Computed values

## cubic Zn3Zr3C (Fd-3m)
DFT (r2SCAN) results
bulk modulus B0: 134 GPa

## monoclinic Ti6C3O2 (C2/m)
DFT (r2SCAN) results
bulk modulus B0: 213 GPa

## tetragonal Mg5OS4 (I-4m2)
DFT (r2SCAN) results
bulk modulus B0: 65 GPa

## monoclinic CdAg2SiSe2S2 (C2)
r2SCAN+rVV10 results
bulk modulus B0: 56 GPa

## Sr2LaN2 (R-3m)
DFT (r2SCAN) results
bulk modulus B0: 42 GPa

## MgNi4O6 (Cmcm)
DFT (r2SCAN) results
bulk modulus B0: 197 GPa

## tetragonal Mg2CaH6 (P4/mmm)
r2SCAN+rVV10 results
bulk modulus B0: 47 GPa

## orthorhombic Ni10Sr2H (Cmmm)
DFT (r2SCAN) results
bulk modulus B0: 126 GPa

## orthorhombic VCu2KS4 (Ama2)
r2SCAN+rVV10 results
bulk modulus B0: 31 GPa

## rhombohedral Cs3CO3F (R-3c)
DFT (r2SCAN) results
bulk modulus B0: 24 GPa

## open-framework Si (Si24)
DFT (r2SCAN) results
bulk modulus B0: 84 GPa
expt.: bulk modulus = 91 GPa (powder, synchrotron X-ray diffraction in a diamond anvil cell)

## Gd4AsSe3 (I4/mmm)
DFT (r2SCAN) results
bulk modulus B0: 79 GPa

## A15 AuNb3
DFT (r2SCAN) results
bulk modulus B0: 192 GPa

## ilmenite-type SnZnO3
DFT (r2SCAN) results
bulk modulus B0: 170 GPa

## DyOF (R-3m)
DFT (r2SCAN) results
bulk modulus B0: 154 GPa

## tetragonal ordered HgTe0.8Se0.2 (I-4)
r2SCAN+rVV10 results
bulk modulus B0: 45 GPa

## triclinic CrAg2F8 (P-1)
DFT (r2SCAN) results
bulk modulus B0: 65 GPa

## tetragonal Ag2BaKTe4 (I4mm)
r2SCAN+rVV10 results
bulk modulus B0: 33 GPa

## monoclinic GaLa2N3 (C2/c)
DFT (r2SCAN) results
bulk modulus B0: 132 GPa

## CuNiV4O12 (C2)
r2SCAN+U results
bulk modulus B0: 73 GPa

## Cs2HgSbBr6 (Fm-3m)
r2SCAN+rVV10 results
bulk modulus B0: 25 GPa

## tetragonal Mg5Sc4Ho (P4/mmm)
DFT (r2SCAN) results
bulk modulus B0: 51 GPa

## InAs
r2SCAN+rVV10 results
bulk modulus B0: 60 GPa
expt.: bulk modulus = 58 GPa (300 K)

## rhombohedral ordered In1.5Ga0.5O3 (R3)
r2SCAN+rVV10 results
bulk modulus B0: 190 GPa

## Ga7AlAs8 (F-43m)
DFT (r2SCAN) results
bulk modulus B0: 73 GPa

## Li2In2SiS6 (Cc)
DFT (r2SCAN) results
bulk modulus B0: 30 GPa

## orthorhombic V3ZnO7 (Pnma)
r2SCAN+U results
bulk modulus B0: 81 GPa

## orthorhombic Mn2Sc (Cmcm)
DFT (r2SCAN) results
bulk modulus B0: 66 GPa

## monoclinic Cu2Gd2As3O (P2_1/m)
DFT (r2SCAN) results
bulk modulus B0: 89 GPa

## cubic ordered InAs0.875P0.125 (F-43m)
r2SCAN+rVV10 results
bulk modulus B0: 61 GPa

## orthorhombic Ta3Ti2B6 (Cmmm)
DFT (r2SCAN) results
bulk modulus B0: 276 GPa

## AgBTeS (Cc)
DFT (r2SCAN) results
bulk modulus B0: 69 GPa